1. Zn<sub>3</sub>PdCu<sub>4</sub> in Im-3m: PET-OMat-S (machine-learned potential) mean atomic volume 13.2 Å³ per atom
2. ScZnNiIn in F-43m: MACE-MPA-0 (machine-learned potential) E<sub>form</sub> -0.36 eV/atom
3. 3R-WS2 in R3m, +4.5% biaxial strain in the (0001) plane: PET-OMat-S+D3(BJ) (machine-learned potential) directionally averaged lattice thermal conductivity κ<sub>L</sub> at room temperature 77.86 W/mK, lattice thermal conductivity perpendicular to the c axis at room temperature 115.3 W/mK, κ<sub>L</sub> along the c axis at room temperature 2.921 W/mK, directionally averaged lattice thermal conductivity at room temperature without isotope scattering 98.33 W/mK [experiment: unstrained WS2 (P63/mmc): thermal conductivity 53 W/(m K) (bilayer), thermal conductivity 124 W/(m K) (in the basal plane, 295 K), thermal conductivity 2.9 W/(m K) (along c, 295 K, frequency-domain thermoreflectance)]
4. ordered BaS<sub>0.5</sub>Se<sub>0.5</sub> in R-3m: PBEsol mean atomic volume 33.5 Å³ per atom
5. MgCdZn2Te4 in P-4m2: PET-OMat-S (machine-learned potential) elastic tensor component C<sub>44</sub> 22.57 GPa, ν<sub>VRH</sub> 0.309, v<sub>L</sub> (polycrystal) 3.483 km s⁻¹, isotropic aggregate V<sub>S</sub> 1.831 km s⁻¹, Debye characteristic temperature from elastic data 191.2 K
6. Sc<sub>2</sub>O<sub>2</sub>Se in P-3m1: PET-MAD-S 1.6 (machine-learned potential) lowest zone-centre optic mode frequency (negative when imaginary) 140.2 1/cm, directionally averaged lattice thermal conductivity κ<sub>L</sub> at room temperature 11.06 W/mK, lattice thermal conductivity perpendicular to the c axis at room temperature 11.63 W/mK, κ<sub>L</sub> along the c axis at room temperature 9.922 W/mK, directionally averaged lattice thermal conductivity at room temperature without isotope scattering 11.43 W/mK
7. Cs<sub>2</sub>BrClF<sub>4</sub> in P2/m: r2SCAN+D3(BJ)-ATM E<sub>form</sub> -1.93 eV/atom
8. BaYLiAg in I4/mmm: SCAN+rVV10 E<sub>form</sub> -0.12 eV/atom
9. Sr<sub>2</sub>Co<sub>3</sub>O<sub>5</sub> in Immm: PET-OMat-S (machine-learned potential) mean atomic volume 13.1 Å³ per atom
10. Mn<sub>5</sub>Co in P-62m: PBEsol+DMFT theoretical electronic band gap 0.00 eV
11. Zr<sub>5</sub>VAu<sub>2</sub> in P-4m2: SCAN+rVV10 (remark: not the ground state) theoretical electronic band gap 0.00 eV
12. VAl<sub>2</sub>W<sub>3</sub> in P4/mmm: r2SCAN+SOC mean atomic volume 14.9 Å³ per atom
13. gupeiite (triiron silicide), uniaxial strain ∥ [110]: -3.6%, transverse dimensions constant: r²SCAN lowest zone-centre optic mode frequency (negative when imaginary) 255.0 1/cm
14. Cu<sub>2</sub>GaAlSe<sub>4</sub> in I-4, +5.4% shear deformation between [110] and [001]: HSE06 lowest zone-centre optic mode frequency (negative when imaginary) 63.42 1/cm
15. ZrPt<sub>5</sub> in Cmmm: r²SCAN density of states N(E) averaged over approximately E<sub>F</sub> ± 0.2 eV 0.694 states/eV per atom
16. CdZr2N in R3m: PBEsol density of states N(E) averaged over approximately E<sub>F</sub> ± 0.2 eV 0.568 states/eV per atom, average Fermi velocity 3.516 10⁵ m/s, Voigt–Reuss–Hill shear modulus 66.27 GPa, Young's modulus (Voigt–Reuss–Hill average) 169.5 GPa, elastic tensor component C<sub>11</sub> 232.3 GPa, elastic tensor component C<sub>12</sub> 75.88 GPa